Formula, Space group, System, Functional, Theoretical bandgap energy [eV], lab value
YCu3Al2, Cmmm, -, OFR2, 0.0, -
ScZrRuPt, F-43m, +1% biaxial strain in the (001) plane, HSE06 hybrid DFT, 0.0, -
VCr2, Fd-3m, -, WC, 0.0, -
Cs2K2Mg4SbP3, I4mm, lattice parameters set to Cs2K2Mg4SbAs3 values, GW (G0W0 from r²SCAN), 2.1, -
TiMoReS6, Cm, at 4.5 GPa, HISS, 0.0, -
FrRb2TaO4, I-42m, -, DD-PBE0, 6.6, -
rock-salt SrO, Fm-3m, -1.2% biaxial strain in the (110) plane, HSE12s, 5.0, unstrained SrO (Fm-3m): band gap 5.8 eV
CdZn2S2Se, Imm2, -, vdW-DF3-opt2, 1.0, -
Y3Au2In, P4/mmm, under biaxial strain of -2% in the (100) plane, HSE06 hybrid DFT, 0.0, -
Pb4SSe2Te, R3m, -, GGA-PBEsol, 0.3, -
ZrMo2SiC4, P3m1, "+1% (10-10) biaxial strain, out-of-plane dimension fixed", DFT-LDA, 0.0, -
VWCo2Sb2, P-4m2, -, HSE06 hybrid DFT, 0.0, -
Heusler NbNi2Ga, Fm-3m, -, PBEsol+DMFT, 0.0, "band gap 0 eV (Heusler, a metal, no gap)"
SnSi5, I-4m2, +3% uniaxial strain along [001], GW (G0W0 from HSE06), 0.8, -
WP2, Cmc21, "+2% biaxial strain in the (001) plane, other dimensions held", GGA-PBEsol, 0.0, "unstrained WP2 (Cmc21): band gap 0 eV (a metal, no gap)"
Sr2Ca4TeSe5, C2, -, evGW0@r²SCAN, 3.8, -